Simulation summary

Q: What does r2SCAN+rVV10 give for Cu2InCoSe4 (I-42m, no. 121)?
A: The net magnetization is 0.28 μB per atom.

Task: estimate the r2SCAN+D3(BJ)-ATM result for gallium(III) oxide (P63/mmc, no. 194).
Answer: cell volume per atom 10.1 Å^3/atom
Experimentally, Ga2O3 (C2/m) has a volume of 10.44 Å³/atom (273 K, diffraction).